DFT results

[B3LYP] Be2Mg3Se2Te3 (R3m, No. 160), -1% biaxial strain in the (0001) plane: calculated minimum direct energy gap = 2.701 eV
[HSE06] kesterite Cu2S4SnZn, -3.6% uniaxial strain along [110]: calculated minimum direct energy gap = 1.450 eV, strain energy per atom = 7.373 meV per atom, σ (uniaxial, tension positive) = -3.134 GPa
[HSE06+D3] CO2 (P4_2/mnm, No. 136), at 1.5 GPa: calculated minimum direct energy gap = 8.975 eV
[r²SCAN+rVV10] C20H8N2S4 (P2_1/c, No. 14), at 1 GPa: calculated minimum direct energy gap = 2.049 eV
[r²SCAN+D3(BJ)] CS2 (Cmce): calculated minimum direct energy gap = 3.230 eV
[PBEsol] chalcopyrite AlCuTe2, +0.8% uniaxial strain along [100]: calculated minimum direct energy gap = 1.128 eV [observed: unstrained AlCuTe2 (chalcopyrite, I-42d): band gap = 2.06 eV (300 K)]
[HSE06] Mg2TiO4 (Imma), -2.4% biaxial strain in the (010) plane: calculated minimum direct energy gap = 5.117 eV, strain energy per atom = 12.19 meV per atom, ⟨σ∥⟩ (tension positive) = -7.431 GPa
[MS2] ordered In0.25Al0.75P0.75As0.25 (Pmm2, No. 25): calculated minimum direct energy gap = 1.872 eV
[r²SCAN+D3(BJ)] C5H6IN3O2 (P212121), at 0.5 GPa: calculated minimum direct energy gap = 1.719 eV [observed: C5H6IN3O2 (P212121) at ambient pressure: optical gap = 2.53 eV (UV-Vis transmission cutoff)]
[HSE06+D3] Xe (P6_3/mmc, No. 194), -3.6% biaxial strain in the (0001) plane: calculated minimum direct energy gap = 7.346 eV, strain energy per atom = 2.906 meV per atom, ⟨σ∥⟩ (tension positive) = -0.183 GPa [observed: unstrained Xe (solid, Fm-3m): band gap = 9.28 eV (exciton absorption spectrum)]
[rev-vdW-DF2] In2Al2Se3Te (Pm): calculated minimum direct energy gap = 0.830 eV
[HSE06+D3(BJ)] Se3Te2 (Cc, No. 9), +3.6% biaxial strain in the (001) plane, other dimensions held: calculated minimum direct energy gap = 1.778 eV [observed: Te0.4Se0.6 (alloy, P3121): band gap = 1.25 eV (film, transmittance and reflectance)]